Crystal & Symmetry & Case & Theory & Remark & Result & experiment \\
\hline
L10 NiZn & P4/mmm, #123 & (110)-oriented surface, 5.8 Å film & DFT-PBE & - & work function 4.50 eV & - \\
Al5 Pt1 Th2 & Amm2, #38 & - & MACE-MPA-0 (machine-learned potential) & - & bulk modulus 95 GPa & - \\
Ba1 F4 Sr1 & Pmn2$_1$, #31 & - & DFT-PBE & - & lattice constant a 4.018 Å; lattice constant b 6.631 Å; lattice constant c 7.761 Å & - \\
Hf1 O4 Zr1 & - & thin film exposing the (010) face, about 10 Å thick (on the ordered crystal's own axes), with Se for the outermost O & DFT-PBEsol & - & electron affinity 4.59 eV & - \\
Ta1 Ti1 W2 & Cmm2, #35 & (010)-oriented surface, 4.5 Å film & DFT (LDA) & - & surface energy 2.97 J/m² & - \\
KLaO2 & R-3m & - & DFT (r2SCAN) & - & computed widest gap near the Fermi level 4.254 eV; computed gap between filled and empty levels 4.254 eV & - \\
Cd1 Hg3 Mg1 S5 & Imm2, #44 & (100)-oriented surface, 4.1 Å film & DFT-PBEsol & - & electron affinity 4.21 eV & - \\
SnSeS & P1 & sheet, 2 layers & PBE+D3(BJ) & - & cleavage energy 0.35 J/m² & - \\
vacancy-ordered double perovskite Cs$_2$PtBr$_6$ & - & (110)-oriented surface, 3.8 Å film & BLYP & - & electron affinity 4.19 eV & - \\
Sn2SiGe3 & P3m1 & - & DFT-PBEsol & - & formation energy 0.07 eV per atom & - \\
W2S3Se & P3m1 & neutral W vacancy (next to 3 S and 3 Se), 24-atom cell, from the pure elements & PBE+rVV10L & doubtful: it includes the strain energy of another functional's geometry & formation energy 5.14 eV & - \\
PbBr2 & P63mc & sheet, 1 layer & DFT (LDA) & - & ionization potential 7.05 eV & - \\
S1 Se5 Sn3 & P31m, #157 & atomically thin sheet, 1 layer & DFT (LDA) & doubtful & electron affinity 5.54 eV & - \\
Co5 Fe2 & - & thin film exposing the (100) face, about 8 Å thick ({310} on the underlying cubic axes) & DFT (r2SCAN) & - & density of states within about 0.2 eV of the Fermi level 0.733 states/eV per atom; spin polarisation near the Fermi level -72.19 %; largest spin moment on one atom 3.157 μB & - \\
Ca6SnGeO2 & Fm-3m & - & DFT-PBEsol & - & formation energy -1.67 eV per atom & - \\
Ge2 Sb1 V1 & R3m, #160 & - & DFT-PBEsol & - & density of states within about 0.2 eV of the Fermi level 0.748 states/eV per atom; mean Fermi velocity 2.485 10⁵ m/s & - \\
C3 Ta2 Zr1 & Immm, #71 & - & DFT (r2SCAN) & - & density of states within about 0.4 eV of the Fermi level 0.269 states/eV per atom & - \\
C1 Li1 Na1 O3 & C2/m, #12 & - & PBE+D4 & - & volume 10.9 Å³ per atom & C1 Li1 Na1 O3 (P1): volume = 10.78 Å³/atom (295 K, diffraction) \\
GeSi5N8 & I-4 & - & HSE06@PBE & - & computed widest gap near the Fermi level 5.258 eV; computed gap between filled and empty levels 5.258 eV & - \\
Cl2 Li5 N1 & R-3m, #166 & (11-20)-oriented surface, 3.6 Å film & r2SCAN+D3(BJ) & - & computed smallest direct gap 1.410 eV & - \\
Al3 As1 P1 Sb1 & P3m1, #156 & S on the P site, 1 in 4 & PBE0 & - & computed widest gap near the Fermi level 0.593 eV; computed gap between filled and empty levels 0.000 eV & - \\
hexagonal ZrRuP & - & (10-10)-oriented surface, 5.6 Å film & DFT (r2SCAN) & - & work function 3.61 eV & - \\
Al3 Cu1 Ru1 & I4mm, #107 & Ge on the Al site (next to 2 Al, 4 Cu and 4 Ru), 1 in 15 & DFT-PBE & doubtful & density of states within about 0.4 eV of the Fermi level 0.343 states/eV per atom & - \\
As1 Ga1 In1 N1 & P3m1, #156 & (11-20)-oriented surface, 7.4 Å film & PET-OMat-S (machine-learned potential) & - & surface energy -0.10 J/m² & - \\
Ge1 O4 Si1 & Cmmm, #65 & N on the O site (next to 1 Ge and 2 Si), 1 in 16 & HSE06+D3(BJ) & doubtful & computed widest gap near the Fermi level 2.986 eV; net spin moment of the cell 1 μB; largest spin moment on one atom 0.615 μB & - \\
GaAl2P3 & P3m1 & (11-20) surface, 3.9 Å film & revPBE & - & electron affinity 3.51 eV & - \\
Al4 Ge1 O8 & C2/m, #12 & (001)-oriented surface, 15.1 Å film & PBE0@PBE & - & electron affinity 3.72 eV & - \\
Mo1 Se3 Te3 W2 & - & atomically thin sheet & hybrid DFT (HSE06) & doubtful: it includes the strain energy of another functional's geometry & energy of mixing from WSeTe and MoSeTe as such sheets -1.958 meV/atom & - \\
Cd1 Cl4 Rb2 & I4/mmm, #139 & (100)-oriented surface, 5.2 Å film & DFT-PBEsol & - & ionization potential 6.38 eV & - \\
Y6Sc4InGaN12 & C2/m & - & mBJ & - & computed band gap 1.43 eV & - \\
Cd1 O3 Zn2 & P6$_3$mc, #186 & - & DFT-PBE & - & computed gap between filled and empty levels 0.143 eV & - \\
rutile HfO$_2$ & - & - & DFT-PBEsol & - & lattice constant a 4.811 Å; lattice constant c 3.198 Å & - \\